Q: What does PBEsol+DMFT give for CoNi7B4 in Amm2, no. 38?
A: The largest local d moment surviving at long times in the paramagnet is 0.377 Bohr magnetons, the largest unscreened (instantaneous) d-shell local moment is 1.459 Bohr magnetons and the quasiparticle mass renormalization is 1.473.

Task: estimate the r²SCAN result for Ca3FeRuO8 in R3m, no. 160.
Answer: lattice parameter a 5.532 Å, cell parameter along the c axis 19.34 Å, crystal density 3.938 g/cc and ⟨dNN⟩ 1.888 Å

Task: estimate the r²SCAN result for CsGeBiCl6 in P312, no. 149.
Answer: me* 0.87 m_0

Task: estimate the r²SCAN+SOC result for In3As2Sb in Immm, no. 71 (under biaxial strain of +1% in the (001) plane).
Answer: density of states within about 0.2 eV of the Fermi energy 0.531 states/eV per atom

Q: What does r²SCAN give for MgHg2Zn2Te5 in C222?
A: The E_form is -0.50 eV/atom.

Task: estimate the r²SCAN result for CoIn4Cu5 in P3m1, no. 156.
Answer: computed band gap 0.00 eV

Q: What does MACE-MPA-0 (machine-learned potential) give for ordered Ga0.5Al0.5Te in I4/mcm, no. 140 (remark: without LO-TO splitting)?
A: The highest Γ-point phonon frequency is 329 cm⁻¹.

Q: What does rVV10 give for MnCo2Ge in Fm-3m, no. 225 (under biaxial strain of -1% in the (111) plane)?
A: The computed band gap is 0.00 eV.
Measurements on unstrained MnCo2Ge (L21 Heusler, Fm-3m) find a band gap of 0 eV (metallic, no gap).

Q: What does AM05 give for Ti6Ge2Pt in P-62m, no. 189?
A: The density of states within about 0.2 eV of the Fermi energy is 0.979 states/eV per atom.

Task: estimate the GGA-PBEsol result for AuPF6 in C2/c.
Answer: energy per atom referenced to the Fm-3m structure -52.39 meV atom⁻¹

Task: estimate the GW (G₀W₀@HSE06) result for InGaCl6 in C2.
Answer: computed min. direct gap 6.676 eV and median photon energy hν for optical transitions 11.97 eV

Task: estimate the MACE-MPA-0 (machine-learned potential) result for CoPt2Ni3Si6 in P4mm, no. 99 (ε = +1% along [110], all other strain components zero).
Answer: strain energy 1.104 meV atom⁻¹ and uniaxial stress (+ tensile, − compressive) 2.770 GPa

Q: What does HSE give for Pb3Cl4Br2 in P-3m1, no. 164?
A: The K0 is 33 GPa.

Task: estimate the r²SCAN result for ordered W0.75Mo0.25O3 in Pmmm, no. 47 (under biaxial strain of +0.8% in the (010) plane).
Answer: atomic volume 13.9 Å3/atom

Task: estimate the HSE result for Sc4ZnC2Pb in P-6m2.
Answer: K0 86 GPa

Q: What does GGA-PBEsol give for Cd3MgS4 in R-3m?
A: The me* is 0.24 m_0.